First-principles data

niobium dioxide (I41/amd)
functional: LDA
volume per atom: 11 Å³/atom
measured: NbO2 (I41/a): volume = 11.59 Å³/atom (diffraction)

PbGeO2S2 (Cmmm)
functional: PBE
density of states N(E) averaged over approximately E_F ± 0.2 eV: 0.539 states/eV per atom

TaP (P-6m2), +2.4% biaxial strain in the (0001) plane, other dimensions held
functional: PBE
density of states N(E) averaged over approximately E_F ± 0.2 eV: 0.170 states/eV per atom
average band velocity magnitude at E_F: 3.875 10⁵ m/s
total energy per atom referenced to zero strain: 21.99 meV atom⁻¹
average in-plane stress (σ_xx + σ_yy)/2 (tensile > 0): 8.882 GPa

ordered Al0.75In0.25 (I4/mmm), (001)-plane biaxial strain: +2%
functional: PBEsol
unit-cell parameter a: 4.315 Å